Computed values

cubic Ti3AlSi (space group Pm-3m); GGA-PBE; density of states within about 0.2 eV of the Fermi level: 0.848 states/eV per atom; shear modulus (Hill average): 49.60 GPa; Young's modulus (Hill average): 126.3 GPa; elastic constant C11: 260.1 GPa; elastic constant C12: 9.08 GPa; elastic constant C44: 23.53 GPa
cubic NaK3S2 (space group Fd-3m); PW91; hole mass (harmonic mean over directions): 2.745 m_e
Ti2S3Se (space group P3m1), on the lattice of Mo2S3Se; rev-vdW-DF2; theoretical band gap: 0.00 eV
TiGe (space group F-43m); GGA-PBEsol; volume: 23.9 Å³/atom
monoclinic Mo2CoS4 (space group C2/m), biaxial ε∥ = +1%, (010) plane; GGA-PBE; lattice constant a: 12.51 Å; lattice constant b: 3.184 Å; lattice constant c: 5.979 Å; density: 5.820 g/cm³; mean distance to the nearest neighbour: 2.344 Å; shortest distance from Co to its first shell of neighbours: 2.331 Å; vs measured: Mo2CoS4 (C2/m): a = 13.091, b = 3.277, c = 5.897 Å (diffraction, on the paper's own axes)
monoclinic Co2Ni3CuAl6 (space group Cm); RPBE; density of states within about 0.4 eV of the Fermi level: 0.516 states/eV per atom
L12 Ni3Ge (space group Pm-3m); AM05; volume: 11.0 Å³/atom
hexagonal MgS (space group P63mc); r²SCAN; mean electron mass: 0.28 m_e
Sb2S3, sheet; BLYP+D3; ionization energy: 5.85 eV
trigonal Sn3N4 (space group P31c), ε_[1-100] = +2.4%, uniaxial; GGA-PBEsol; volume: 17.0 Å³/atom
NaCd3 (space group Pm-3m); GGA-PBEsol (remark: doubtful); mean Fermi velocity: 11.55 10⁵ m/s
cubic MgF2 (space group Pa-3), pressure: 10 GPa; GW (G0W0 from PBEsol); theoretical band gap: 11.90 eV; vs measured: MgF2 (P42/mnm) at ambient pressure: band gap 12.4 eV (reflectance)
monoclinic Pt7NiGe2Si6 (space group Pm); GGA-PBE; density of states within about 0.4 eV of the Fermi level: 0.261 states/eV per atom
trigonal Al3As2Sb (space group P3m1); LDA; mean electron mass: 0.32 m_e
cubic Ca3PCl3; GGA-PBEsol (remark: without LO-TO splitting); top optical phonon: 277 cm-1
trigonal SnGe4Pb (space group P3m1); rSCAN (remark: doubtful: it includes the strain energy of another functional's geometry); energy of formation: 0.13 eV/atom
hexagonal InN (space group P63/mmc); GGA-PBEsol; volume: 12.9 Å³/atom; vs measured: InN (P63mc): volume 15.39 Å³/atom (diffraction)
Sc3GaAl2N6 (space group Cm), +2.25% shear strain between [100] and [001]; GGA-PBE; hole mass (harmonic mean over directions): 1.610 m_e
pyrochlore Gd2Mo2O7; GGA-PBEsol; net moment: 1.64 μB/atom; vs measured: saturation moment per atom 1.436 μB (cubic pyrochlore, powder, 2.5 K, magnetisation)
hexagonal Hf9WFe3P (space group P63/mmc); GGA-PBE; net moment: 0.00 μB/atom
hexagonal HfMoN2 (space group P-6), +3% strain along the [0001] axis, no transverse cell relaxation; GGA-PBE; density of states within about 0.4 eV of the Fermi level: 0.209 states/eV per atom; energy relative to the unstrained cell: 16.82 meV/atom; uniaxial stress, positive in tension: 14.77 GPa
rhombohedral LiHg3O2 (space group R-3m); LDA; volume: 17.3 Å³/atom
hexagonal Mo2CrN3 (space group P-6m2); r²SCAN; theoretical band gap: 0.00 eV
cubic Nb6NiZn (space group Pm-3); GGA-PBEsol; density: 8.736 g/cm³; mean distance to the nearest neighbour: 2.562 Å; lattice constant a: 5.060 Å; mean distance from the Nb site to its 14 nearest neighbours: 2.940 Å